Simulation summary

1. SnSe₂ (tin(IV) selenide) [I4̄2d], -1.5% uniaxial strain along [110]: PBEsol (remark: doubtful: it relaxed to a cell whose proportions differ from the given one's by over 8%; without LO-TO splitting) highest-frequency Γ mode without LO–TO splitting 237 cm⁻¹
2. CaZn₃S₄ [Amm2]: r²SCAN density 3.410 g/cm^3, mean nearest-neighbour distance 2.380 angstrom, cell length a 3.930 angstrom, b lattice parameter 7.998 angstrom, c lattice constant 11.29 angstrom, mean distance between the calcium site and the 4 closest atoms 2.607 angstrom
3. ordered NbAs₀.₄P₀.₆ [P6̄m2]: r2SCAN+SOC volume 16.6 Å^3/atom
4. NO2 [Im-3], at 2 GPa: r2SCAN+D3(BJ) volume 11.3 Å^3/atom; vs experimental value: NO2 (Im-3) at ambient pressure: volume 12.94 Å³/atom (100 K, diffraction)